First-principles data

At the DFT (LDA) level, orthorhombic SrBi2S4 (space group Cmcm) shows a theoretical minimum direct energy gap of 0.877 eV.

According to DFT-HSE06, CaMoO4 (space group I41/a) (at 16 GPa) (remark: doubtful) has a direction-averaged hole mass m_h (harmonic mean) of 1.911 mₑ.

According to vdW-DF-cx, tetragonal Sc2Cd (space group I4/mmm) has a D(E) averaged from about 0.2 eV below to about 0.2 eV above E_F of 1.592 states/eV per atom and a ⟨v_F⟩ of 2.373 10⁵ m/s.

According to PET-OMat-S (machine-learned potential), LiMgSc8Cd2Zn4 (space group P2/m) has an atomic volume of 20.4 Å³/atom.

At the rev-vdW-DF2 level, trigonal GeSe2 (space group P-3m1) shows a bulk modulus K of 34 GPa.

At the PET-OMat-S (machine-learned potential) level, AgSbSn (space group R-3m) (remark: doubtful: it relaxed to a cell whose proportions differ from the given one's by over 8%) shows a c44 of 14.01 GPa, a Poisson's ratio from the Hill-averaged bulk and shear moduli of 0.432, a polycrystalline longitudinal elastic wave velocity v_l of 2.986 km/s, a transverse wave speed c_T in a polycrystalline solid of 1.032 km/s and a Debye temperature from elastic constants of 116.8 K.

According to MACE-MPA-0 (machine-learned potential), rhombohedral ScTiP2 (space group R-3m) has a min. optical phonon freq. at Γ (imag. as negative) of 165.7 cm⁻¹.

At the DFT (LDA) level, C6H10ClNPbS2 (space group P-1) (remark: doubtful) shows a m_e* of 1.28 mₑ.

At the EAM (force field) level, cubic Fe (space group Fm-3m) (strained +2.4% in shear between [001] and [110]) shows an E_strain of 1.557 meV/atom and a shear stress of 1.771 GPa.

At the r2SCAN+D3(BJ) level, orthorhombic IF5 (space group Cmc2_1) (+3% equibiaxial strain in (001)) shows a theoretical band gap of 5.27 eV.

At the G0W0+BSE level, monoclinic CaGe4O9 (space group C2) shows a n(589 nm) with excitonic effects of 1.856.

At the PBEsol+U level, GdPd2Si2 (space group I4/mmm) shows a D(E) averaged from about 0.2 eV below to about 0.2 eV above E_F of 0.511 states/eV per atom, a spin polarisation in the vicinity of the Fermi level of -8.50 % and a maximum atom-resolved spin moment of 6.905 μB.

At the BEEF-vdW level, LaGe (space group F-43m) shows a D(E) averaged from about 0.2 eV below to about 0.2 eV above E_F of 1.332 states/eV per atom.

According to DFT-HSE06, Au2ScInS4 (space group P2221) has a formation energy per atom of -0.75 eV/atom.

In experiments on H3PO4 (P212121) at ambient pressure, the volume is 8.41 Å³/atom (295 K, diffraction). At the r2SCAN+D4 level, H3PO4 (space group Cm) (at 2 GPa) shows an atomic volume of 8.1 Å³/atom.

At the DFT-PBEsol level, CoAg2Cu3Sn6 (space group P3m1) shows a formation energy per atom of -0.05 eV/atom.

According to WC, orthorhombic Pt2CuZn (space group Pmmm) has a D(E) averaged from about 0.2 eV below to about 0.2 eV above E_F of 0.357 states/eV per atom, a ⟨v_F⟩ of 7.115 10⁵ m/s and an energy per atom referenced to the I4/mmm structure of 6.91 meV/atom.

Experimentally, unstrained V (bcc, Im-3m) has a = 3.024 Å and a density of 6.11 g/cm³ (292 K). According to DFT-r2SCAN, V (space group Im-3m) (+2% biaxial strain in the (111) plane) has a lattice parameter along the a axis of 2.983 Å, a density of 6.392 g cm⁻³, a mean NN distance of 2.475 Å, a minimum first-shell distance around V of 2.475 Å, a distance from vanadium to the furthest atom in its first coordination sphere of 2.618 Å and an out-of-plane strain normal to (111) of -4.199 %.

In experiments on C6H8O5 (P2/c) at ambient pressure, the volume is 8.54 Å³/atom (203 K, diffraction). According to HSE06+D3, monoclinic C6H8O5 (space group P2/c) (under 1 GPa pressure) has an atomic volume of 7.9 Å³/atom.

According to MACE-MPA-0 (machine-learned potential), FeMnNi3 (space group Cmcm) (remark: doubtful: it relaxed to a cell whose proportions differ from the given one's by over 8%) has an atomic volume of 11.5 Å³/atom.

At the r2SCAN+rVV10 level, NiTi2Te4 (space group C2/m) shows a formation energy per atom of -0.67 eV/atom.

At the DFT-r2SCAN level, monoclinic Rb3KCu2As2 (space group Pm) shows a theoretical band gap of 1.34 eV.

According to DFT-PBEsol, trigonal MnN2Se2 (space group P-3m1) (+3% equibiaxial strain in (0001)) has a magnetic moment per atom of 0.60 μB/atom.

In experiments on unstrained GdNbO4 (monoclinic fergusonite, C2/c), the band gap is 4.93 eV (powder, UV-vis diffuse reflectance). According to DFT-HSE06, monoclinic GdNbO4 (+3% (001) biaxial strain, out-of-plane dimension fixed) (remark: doubtful: the k-points may have missed a band edge, or a crossing of bands) has a theoretical band gap of 5.25 eV.

At the DFT-r2SCAN level, cubic Cr3Sn (space group Pm-3n) shows a theoretical band gap of 0.00 eV.

At the DFT-r2SCAN level, orthorhombic MgZn5S6 (space group C222) (-1% axial strain in the [001] direction) shows a direction-averaged hole mass m_h (harmonic mean) of 0.568 mₑ, a median photon energy of the optical transitions of 6.916 eV, an E_strain of 0.387 meV/atom and a uniaxial stress σ (positive in tension) of -0.564 GPa.

At the DFT-PBEsol level, tetragonal HfZrSnO6 (space group I4mm) shows a formation energy per atom of -2.88 eV/atom.

At the DD-RSH-CAM level, cubic C4H12Br4FeP (space group F-43m) shows a magnetic moment per atom of 0.23 μB/atom.

At the MEAM (force field) level, hexagonal MnNi3 (space group P6_3/mmc) shows a bulk modulus K of 176 GPa.

According to DFT-PBEsol, Mg3Lu4Ga (space group P4/mmm) has an atomic volume of 23.6 Å³/atom.

According to DFT-PBEsol, MgHf4N5 (space group I4/m) (+1.5% uniaxial strain along [001]) has an atomic volume of 11.2 Å³/atom.

At the TPSS level, BaPdCuGa (space group R3m) (remark: doubtful) shows a ⟨v_F⟩ of 4.783 10⁵ m/s.